DFT results

Q: What does DD-r²SCANH+SOC give for In$_2$CaO$_4$ (Fd$\bar{3}$m) (cell parameters taken from CaY$_2$O$_4$)?
A: The calculated bandgap is 4.07 eV.
Experimentally, unstrained In2CaO4 (orthorhombic, Pnma) has a band gap of 3.88 eV (powder, diffuse reflectance).

Q: What does PBEsol give for C15 Cr$_2$Nb?
A: The calculated bandgap is 0.00 eV.

Task: estimate the r²SCAN+D3(BJ)+SOC result for HgZn2SSe2 (P3m1).
Answer: calculated bandgap 0.44 eV

Task: estimate the evGW@r²SCAN result for 2H-WSe$_2$ (+4.5% biaxial strain in (0001), no Poisson relaxation).
Answer: calculated bandgap 0.98 eV
Experiment gives unstrained WSe2 (P63/mmc) a band gap of 1.23 eV.

Task: estimate the HSE06 result for Heusler GaMnCo$_2$ (under uniaxial strain of +3% in the [111] direction).
Answer: calculated bandgap 0.00 eV
Experimentally, unstrained GaMnCo2 (L2_1 full Heusler, Fm-3m) has a band gap of 0 eV (metallic, no gap).

Q: What does LDA give for BeMgC$_4$ (Cmmm)?
A: The calculated bandgap is 1.99 eV.

Task: estimate the HISS result for W$_5$Ta (Cmmm) (under uniaxial strain of -1.2% in the [001] direction).
Answer: calculated bandgap 0.00 eV

Task: estimate the BEEF-vdW result for Si6CSn2Ge3 (C2).
Answer: calculated bandgap 0.00 eV

Q: What does HSE06@PBE give for Li$_4$K$_4$SeS$_3$ (I4mm)?
A: The calculated bandgap is 4.06 eV.

Q: What does LDA (VWN) give for HgPt$_2$Fe (P4/mmm)?
A: The calculated bandgap is 0.00 eV.

Q: What does r²SCAN0 give for Zn3Be3Se5Te (P3m1)?
A: The calculated bandgap is 3.68 eV.

Q: What does HSE06 give for AgCo$_2$MnN (P4/mmm)?
A: The calculated bandgap is 0.00 eV.